Simulation summary

GeSb2Se4 [#119] was studied in rSCAN, where its cell volume per atom equals 26.1 Å3/atom.
Within MACE-MPA-0 (machine-learned potential), PbLa3As3S [P-6m2] is found to have a heat of formation of -1.10 eV/atom.
Within DFT-PBE, GeZr2TiO8 [#115] (on the lattice of HfZr2TiO8) is found to have a directionally averaged hole effective mass (harmonic mean) of 1.895 m0.
Co4InP [P-6m2] (on the lattice of Co4GeP) was studied in DFT-PBE, where its electronic density of states near the Fermi level (within about 0.2 eV) equals 1.105 states/eV per atom.
Within GW (G0W0@PBE), cubic perovskite BaZrO3 (+2% biaxial strain in the (111) plane) is found to have a calculated band gap of 4.32 eV. In experiments on unstrained BaZrO3 (Pm-3m), the band gap is 4.97 eV (powder, 295 K, diffuse reflectance).
Within MACE-MPA-0 (machine-learned potential), ReNiAs [F-43m] is found to have a C11 of 123.7 GPa, a C12 of 197.0 GPa and a C44 of -114.4 GPa.
rhombohedral BiFeO3 [#161] (at 5 GPa) was studied in SevenNet-l3i5 (machine-learned potential), where its cell volume per atom equals 11.8 Å3/atom. Measurements on BiFeO3 (R3c) at ambient pressure find a volume of 12.48 Å³/atom (diffraction).
Within DFT-r2SCAN, rock-salt NaF [Fm-3m] (-1% uniaxial strain along [110]) is found to have a calculated band gap of 6.98 eV. Experiment gives unstrained NaF (Fm-3m) a band gap of 11.5 eV (approximate).
Sc2YAlO6 [#146] was studied in MACE-MPA-0 (machine-learned potential), where its heat of formation equals -3.50 eV/atom.
Within SevenNet-0 (machine-learned potential), gamma-AlH3 (-1% uniaxial strain along [100]) is found to have a cell volume per atom of 9.8 Å3/atom. Experiment gives unstrained AlH3 (Pnnm) a volume of 9.52 Å³/atom (293 K, diffraction).
Within DFT-PBEsol, CoPtNi2Si4 [#6] (+1.6% uniaxial strain along [100]) is found to have a cell volume per atom of 12.6 Å3/atom.
Within MACE-MPA-0 (machine-learned potential), EuO [Fm-3m] is found to have a cell volume per atom of 16.4 Å3/atom. In experiments on it, the volume is 17.01 Å³/atom (diffraction).
Within PET-OMAD-S (machine-learned potential), ordered CsGeCl1.5Br1.5 [#8] is found to have a lowest optical phonon frequency at Γ (imaginary shown as negative) of 27.74 cm⁻¹.
W6PtPd [P4/mmm] was studied in RPBE, where its electronic density of states near the Fermi level (within about 0.2 eV) equals 0.773 states/eV per atom.
Within DFT-PBEsol, SnSi3CGe3 [Amm2] is found to have a heat of formation of 0.37 eV/atom.
Within AM05, InAlS3 [P63/mmc] (-1% uniaxial strain along [11-20]) (remark: doubtful: the k-points may have missed a band edge, or a crossing of bands) is found to have a calculated band gap of 1.15 eV.